| Formula | Symmetry | Case | Method | Remark | Result | experiment |
|---|---|---|---|---|---|---|
| copper molybdate-III | - | chlorine incorporated on the oxygen sublattice (next to 1 Cu and 2 Mo), with 12.5% chlorine | SOGGA | not the ground state | total spin moment m_s of the cell 1 Bohr magnetons; maximum site-projected spin moment 0.428 Bohr magnetons | - |
| RhCu5 (100) surface | Cmmm | 5.5 Å thick | vdW-DF-C09 | doubtful | E_vac − E_F 4.93 eV | - |
| ordered Mg0.25Cd0.75S0.25Te0.75 (11-20) surface | P3m1 | 4.5 Å thick | DFT-LDA | - | electron affinity (EA) 3.32 eV | - |
| InGa5P6 | P2 | neutral missing gallium atom (site 1 of 3), 24-atom simulation cell | hybrid DFT (HSE06) | - | calculated widest DOS gap near the Fermi level E_F 1.671 eV; calculated E_LUMO − E_HOMO 0.000 eV | - |
| strontium magnesium pyrophosphate | C2 | - | DFT (PBEsol) | doubtful | harmonic average of the effective mass of holes over crystal directions 3.219 mₑ | - |
| trirutile MgBi2O6 | - | chromium incorporated on the bismuth sublattice, 1 of 8 replaced | r²SCANh | - | calculated widest DOS gap near the Fermi level E_F 1.026 eV; calculated E_LUMO − E_HOMO 1.026 eV; total spin moment m_s of the cell 1 Bohr magnetons; maximum site-projected spin moment 0.972 Bohr magnetons | undoped MgBi2O6 (P42/mnm): band gap 1.8 eV (powder, optical band gap) |
| Au2Sb | P63/mmc | - | PET-OMat-S (machine-learned potential) | - | mean atomic volume 22.4 Å3/atom | - |
| CoI3 | C2/m | - | hybrid DFT (HSE06) | - | calculated widest DOS gap near the Fermi level E_F 1.630 eV; calculated E_LUMO − E_HOMO 1.630 eV | - |
| K2NaBi (10-10) surface | P63/mmc | 9.8 Å thick | DFT (PBEsol) | - | electron affinity (EA) 2.42 eV | - |
| Sc4Ge2O | I4/mmm | - | DFT (r2SCAN) | - | formation enthalpy -1.53 eV/atom | - |
| Ca2RhF8 | C2/m | (001) surface, 4.2 Å film | DFT (r2SCAN) | - | ionization potential (IP) 8.31 eV | - |
| WMo3S4Te4 | Pmm2 | - | PBEsol+DMFT | - | largest long-lived d-shell local moment in the paramagnetic state 0.037 Bohr magnetons; largest instantaneous d-shell magnetic moment 1.758 Bohr magnetons | - |